Computed values

Q: What does r²SCAN give for ordered PbS$_{0.2}$Te$_{0.8}$ (#139) (+2.25% [001]/[100] shear strain)?
A: The calculated band-gap energy is 0.62 eV.

Q: What does vdW-DF give for MgLi$_{2}$ (#227)?
A: The softest optical mode frequency at q = 0 (negative if unstable) is 126.7 cm^-1.

Task: estimate the GGA-PBE result for InGaNAs (#156) (remark: doubtful).
Answer: single-crystal elastic constant C44 22.45 GPa, Poisson's ratio from the Hill-averaged bulk and shear moduli 0.357, longitudinal sound velocity v$_{l}$ (polycrystalline) 4.095 km/s, transverse elastic wave velocity in the polycrystal 1.932 km/s and Debye temperature Θ$_{D}$ from the average sound velocity 239.4 K

Task: estimate the GGA-PBEsol result for SrPd$_{2}$AsBi (#107).
Answer: calculated band-gap energy 0.00 eV

Task: estimate the PET-OMat-S (machine-learned potential) result for In$_{2}$ScAlN$_{4}$ (#160).
Answer: single-crystal elastic constant C44 95.81 GPa, Poisson's ratio from the Hill-averaged bulk and shear moduli 0.264, longitudinal sound velocity v$_{l}$ (polycrystalline) 7.096 km/s, transverse elastic wave velocity in the polycrystal 4.021 km/s and Debye temperature Θ$_{D}$ from the average sound velocity 589.7 K

Q: What does GGA-PBEsol give for ordered W$_{0.5}$Mo$_{0.5}$Zn$_{6}$ (#166) (-1.5% (0001) biaxial strain)?
A: The largest local magnetic moment (spin contribution) is 0.000 μ_B.

Experiment gives Ag (Fm-3m) a band gap of 0 eV (a metal, no gap).
Q: What does r2SCAN+D3(BJ) give for metallic silver (#166)?
A: The calculated band-gap energy is 0.00 eV.

Task: estimate the GGA-PBEsol result for TaVN$_{2}$ (#187) (at a pressure of 12 GPa).
Answer: density of electronic states g(E) within roughly 0.2 eV on either side of the Fermi level 0.094 states/eV per atom

Q: What does GGA-PBEsol give for CrTiCN (#8) (+3% biaxial strain in (001), no Poisson relaxation)?
A: The density of electronic states g(E) within roughly 0.4 eV on either side of the Fermi level is 0.353 states/eV per atom, the largest local magnetic moment (spin contribution) is 1.687 μ_B, the strain energy is 32.27 meV per atom and the mean in-plane stress σ$_{∥}$ (positive = tensile) is 18.32 GPa.

Q: What does PET-OMat-S (machine-learned potential) give for ordered Sn$_{0.5}$Ge$_{0.5}$Te (#166)?
A: The mean atomic volume is 29.9 Å³ per atom.

Q: What does GGA-PBE give for BaSrCaMgSi$_{2}$O$_{8}$ (#156) (-1.5% [0001] uniaxial strain) (remark: doubtful)?
A: The hole conductivity effective mass (directional harmonic mean) is 2.916 m0.

Q: What does LDA give for TaZrTi$_{2}$N$_{4}$ (#12) (constrained to the HfZrTi$_{2}$N$_{4}$ lattice)?
A: The density of electronic states g(E) within roughly 0.2 eV on either side of the Fermi level is 0.422 states/eV per atom.